Simulation summary

Task: estimate the r²SCAN result for IrFe₃La₄Si₄ (P4̄m2).
Answer: atomic volume 21 Å3/atom

Q: What does r2SCAN+rVV10 give for NiTaSe₃ (P2₁/m)?
A: The atomic volume is 21 Å3/atom.

Task: estimate the r²SCAN result for PbBiVO5 (C2/m).
Answer: atomic volume 15 Å3/atom

Q: What does r²SCAN give for Pt₂RhNi₈ (C2/m)?
A: The atomic volume is 12 Å3/atom.

Q: What does r²SCAN give for AuPt₂Sc₅ (Pbam)?
A: The atomic volume is 20 Å3/atom.

Q: What does r²SCAN give for GaIrSc (Pnma)?
A: The atomic volume is 17 Å3/atom.

Task: estimate the r²SCAN result for Co₃Ca (R3̄m).
Answer: atomic volume 15 Å3/atom

Q: What does r²SCAN give for AgSc₂Se (Cmcm)?
A: The atomic volume is 21 Å3/atom.

Task: estimate the r²SCAN result for Lu₂Eu₃Sb₃O₁₄ (R3̄m).
Answer: atomic volume 13 Å3/atom

Task: estimate the r2SCAN+rVV10 result for Bi₂Ga₂In₃ (C2/m).
Answer: atomic volume 27 Å3/atom

Q: What does r²SCAN give for Mn₂TeSe₂ (Immm)?
A: The atomic volume is 24 Å3/atom.

Task: estimate the r2SCAN+rVV10 result for Ba₂OSe (I4̄2d).
Answer: atomic volume 30 Å3/atom

Task: estimate the r2SCAN+rVV10 result for MoMnSe₄ (P6̄m2).
Answer: atomic volume 21 Å3/atom

Q: What does r²SCAN give for Mg5PdAg2 (Pbam)?
A: The atomic volume is 18 Å3/atom.

Q: What does r²SCAN give for SrThB₂O₆ (R3̄)?
A: The atomic volume is 14 Å3/atom.

Q: What does r²SCAN give for Cu2AuZn (P4/mmm)?
A: The atomic volume is 14 Å3/atom.

Q: What does r²SCAN give for AlMn₃Ti₂ (P4/mmm)?
A: The atomic volume is 15 Å3/atom.

Task: estimate the r²SCAN result for RhAg₃F₈ (C222).
Answer: atomic volume 17 Å3/atom

Q: What does r²SCAN give for Mo₂Nb₃Ta₄ (P1̄)?
A: The atomic volume is 17 Å3/atom.

Q: What does r2SCAN+U give for YCr2MoO6 (R3)?
A: The atomic volume is 11 Å3/atom.

Task: estimate the r2SCAN+U result for TaScMn₂O₆ (P2₁/c).
Answer: atomic volume 11 Å3/atom

Task: estimate the r2SCAN+rVV10 result for PuI₄O₁₂ (P4₂/n).
Answer: atomic volume 15 Å3/atom
In the lab, it shows a volume of 15.14 Å³/atom (193 K, diffraction).

Task: estimate the r2SCAN+U result for Ti₁₁LaO₂₀ (P1̄).
Answer: atomic volume 11 Å3/atom

Q: What does r²SCAN give for Ni₃Ti₂Mg (P4/mmm)?
A: The atomic volume is 14 Å3/atom.

Task: estimate the r²SCAN result for Sc4IrPt3 (Pmmm).
Answer: atomic volume 17 Å3/atom

Q: What does r2SCAN+U give for Na₃FeSiO₇B (P2₁/m)?
A: The atomic volume is 12 Å3/atom.

Q: What does r2SCAN+rVV10 give for AuPdTe₃ (P2₁/m)?
A: The atomic volume is 26 Å3/atom.

Q: What does r2SCAN+U give for MoYCa₂O₆ (C2/m)?
A: The atomic volume is 13 Å3/atom.

Task: estimate the r²SCAN result for Al₅Sr₃Ba₂Ge (P6̄m2).
Answer: atomic volume 29 Å3/atom

Task: estimate the r²SCAN result for Ga₃NiY₃Ge₂ (P6̄2m).
Answer: atomic volume 19 Å3/atom

Q: What does r²SCAN give for Li5SiP3 (Cc)?
A: The atomic volume is 17 Å3/atom.

Q: What does r2SCAN+rVV10 give for YHo₂Cs₃S₆ (C2/m)?
A: The atomic volume is 28 Å3/atom.